Computed values

[HLE17] CrPt2Sn [Fm-3m] (remark: not the ground state): magnetization M = 1.08 μB/atom
[PBEsol] PtFeP2 [P21/m, No. 11]: magnetization M = 0.03 μB/atom
[MGGAC] FeSnAl [I4mm, No. 107]: magnetization M = 0.33 μB/atom
[r2SCAN] NpSi3 [P4/mmm, No. 123]: magnetization M = 0.00 μB/atom
[PBEsol] WMn2AlB4 [Pmmm, No. 47], using the CrMn2AlB4 cell parameters: magnetization M = 0.18 μB/atom
[rev-vdW-DF2] VPt3Se6Te2 [P3m1, No. 156], under uniaxial strain of +2% in the [11-20] direction, other dimensions fixed: magnetization M = 0.13 μB/atom
[PBEsol+SOC] CrAsSiO [Pmma, No. 51]: magnetization M = 0.59 μB/atom
[MS-B86bl] Hf4MnCu [P4/mmm], +1% uniaxial strain along [100]: magnetization M = 0.00 μB/atom
[LDA] LaMnGe [Pmmn, No. 59], moments aligned in the same direction: magnetization M = 0.59 μB/atom
[HISS] UCo5Si3 [P4/mmm, No. 123], (001) in-plane biaxial strain of +2.25%, no out-of-plane cell relaxation (remark: doubtful: a control may not isolate what it is meant to, or may not be quite as described): magnetization M = 1.01 μB/atom
[HSE06] Co3Pd [Pmmn]: magnetization M = 1.59 μB/atom
[LDA] Fe2NiSi [P4/mmm, No. 123]: magnetization M = 1.00 μB/atom; vs measured: Fe2NiSi (inverse Heusler, Hg2CuTi type, F-43m): saturation moment per atom = 1.025 μB (SQUID magnetometry)
[rVV10] C7H7Cl2CuN7 [P-1, No. 2], at a pressure of 3 GPa: magnetization M = 0.04 μB/atom
[AM05] Y2PdMn3Al4 [P-4m2, No. 115]: magnetization M = 0.98 μB/atom
[r2SCAN] Pd4Ni [R-3m, No. 166], ferromagnetically ordered: magnetization M = 0.47 μB/atom
[MVS] Cr2AuSe4 [Fd-3m], spins up-up-down-down: magnetization M = 0.00 μB/atom